compound & space group & system & functional & remark & result & observed \\
\hline
rhombohedral lead bismuth cadmium oxide PbBi2CdO6 & R3, #146 & - & vdW-DF3-opt2 & - & volumetric mass density 9.03 g/cm^3; ΔE vs. competing phases 13 meV/atom & - \\
orthorhombic Th2SiN4 & Fddd, #70 & - & r2SCAN & - & static dielectric constant κ 28.9 & - \\
Chevrel-phase Mo6BaS8 & - & - & r2SCAN & - & largest local moment 0.17 Bohr magnetons; volume magnetization μ_0M 0.07 T; unsigned degree of spin polarisation at E_F 6 %; energy by which FM order is favored over the best competing order 9 meV per magnetic atom & - \\
tetragonal zinc aluminum selenide ZnAl2Se4 & I-4, #82 & - & HSE06 & - & calculated minimum direct band gap 3.30 eV & band gap = 3.52 eV (13 K, optical energy gap) \\
trigonal Y8O8TeS3 & P-3m1, #164 & temperature: 300 & Boltzmann equation in PET-MAD, on a structure that the potential relaxed and DFT didn't & - & MLIP-BTE fraction of phonon thermal conductivity arising from intermode tunneling at room temperature 2 %; relative contribution of four-phonon processes to the scattering of heat-carrying modes at room temperature, from the Boltzmann transport equation with a machine-learned potential 3 %; phonon MFP at 50% of cumulative κ_L at room temperature from the Boltzmann transport equation with an MLIP 32.0 nm & - \\
Mg6SbPN2 & I-42m & - & r2SCAN, of the electrons alone, at long wavelengths & - & refractive index n 2.979; Δn 0.008 & - \\
tetragonal yttrium magnesium hafnium antimonide Y2MgHfSb2 & P-4m2, #115 & - & r2SCAN & - & magnetization M 0.00 μ_B/atom & - \\
rhombohedral NaBrCl2 & R-3m, #166 & - & r2SCAN & - & mean atomic volume 29.9 Å³ per atom & - \\
SrPdZn2 & Cmcm & - & r2SCAN & - & solar absorptance of a flat surface 31 %; −ε_1/ε_2 at 532 nm 1.03; R(532 nm) 65 %; visible light transmittance of a film 10 nm thick 41 %; reflectance difference between polarizations at 532 nm 27 points & - \\
trigonal LiKSiF6 & P312, #149 & - & r2SCAN & without LO-TO splitting & highest Γ-point phonon frequency 749 cm^-1 & - \\
tetragonal lithium lutetium oxide LiLuO2 & I4_1/amd, #141 & - & r2SCAN & - & static dielectric constant κ 21.7 & - \\
monoclinic Tl2Se3Cl2 & C2, #5 & - & r2SCAN+rVV10 & - & incompressibility 18 GPa & - \\